Computed values

compound  space group  theory  average volume per atom [Å³/atom]  measured
hexagonal LaBr3  P63/m  DFT (PBEsol)  30.3  volume = 30.98 Å³/atom (diffraction)